First-principles data

Formula & Symmetry & System & experiment & Functional & Remark & Volume per atom [Å³/atom] \\
\hline
AlCsH$_2$ & Cmcm & - & - & PET-OMat-S (machine-learned potential) & - & 24.3 \\
CCr$_2$Ga & C2/m & - & - & hybrid DFT (HSE06) & doubtful & 12.6 \\
B$_2$Ir$_3$Sc & P6/mmm & - & - & DFT-PBEsol & - & 12.7 \\
AsB$_2$N & Pmn2$_1$ & - & - & DFT-PBEsol & - & 9.4 \\
Ga$_2$NP & Pmm2 & - & - & MACE-MPA-0 (machine-learned potential) & - & 16.0 \\
SrVO2 & R-3m & - & - & CHGNet 0.3.0 (machine-learned potential) & not the ground state & 13.6 \\
MoNbW$_2$ & P$\bar{1}$ & - & - & hybrid DFT (HSE06) & - & 16.1 \\
ordered Cd$_{0.5}$Zn$_{0.5}$Se$_{0.5}$Te$_{0.5}$ & R3m & +0.8% biaxial strain parallel to (10$\bar{1}$0) & - & Stillinger-Weber (force field) & - & 28.3 \\
FeB-type SiTi & Pnma & -0.5% biaxial strain parallel to (001) & - & optB86b-vdW & - & 14.7 \\
CoLa$_3$Sn & Pm$\bar{3}$m & -0.8% biaxial strain parallel to (111) & - & HISS+SOC & - & 29.1 \\
RuW$_7$ & C2/m & - & - & DFT (r2SCAN) & - & 15.7 \\
Ba2CrVSO5 & I4mm & - & - & DFT-PBEsol & not the ground state & 13.4 \\
TlTeS & P1 & +1.5% biaxial strain in the (001) plane & - & hybrid DFT (HSE06) & - & 33.3 \\
In2AlAsSb2 & P3m1 & +2% biaxial strain in the (0001) plane & - & DFT-PBEsol & - & 31.4 \\
WN & Cm & - & WN (P-6m2): volume 10.23 Å³/atom (diffraction) & DFT-PBEsol & - & 10.8 \\
CdNa$_2$S$_4$Sn & I$\bar{4}$ & - & - & r2SCAN+D3(BJ)-ATM & - & 26.1 \\